DFT results

tetragonal BiFeO3, (001)-plane biaxial strain: +1% | rev-vdW-DF2 | calculated energy gap 0.52 eV
2H β-GaSe | r2SCAN0 | calculated energy gap 2.67 eV [lab value: band gap = 2.0 eV]
ordered Ge0.5Sn0.5SSe, 2D slab | PBE | calculated energy gap 0.46 eV
AlBP2 in R3m | PBE+D3(BJ) | calculated energy gap 0.59 eV
Ge3N4 in I-43d, -2.4% uniaxial deformation along [110] | HSE06@PBE | calculated energy gap 3.36 eV
ordered Ge1.5Si1.5N4 in P-6, +3% uniaxial deformation along [1-100] | PBE | calculated energy gap 2.89 eV
ordered W0.75Mo0.25S2 in P-6m2, -0.5% uniaxial deformation along [1-100] | PBE+D3(BJ) | calculated energy gap 0.83 eV [lab value: W0.75Mo0.25S2 (alloy, P63/mmc): band gap = 2.27 eV (1 layer, 300 K, scanning tunnelling spectroscopy)]
CsCl-type FeTi, (001)-plane biaxial strain: +3.6% | AM05 | calculated energy gap 0.00 eV [lab value: unstrained FeTi (CsCl type, Pm-3m): band gap = 0 eV (a metal, no gap)]
ordered HfSi0.5Ge0.5O4 in Imm2 | HSE03 | calculated energy gap 4.02 eV
Br4Ge in P21/c | HSE06@PBE | calculated energy gap 4.17 eV
AlN3Ti2V2 in P63mc | PBE | calculated energy gap 0.00 eV
cubic BiLi3 | PBE | calculated energy gap 0.37 eV [lab value: band gap = 0.7 eV (thermal gap)]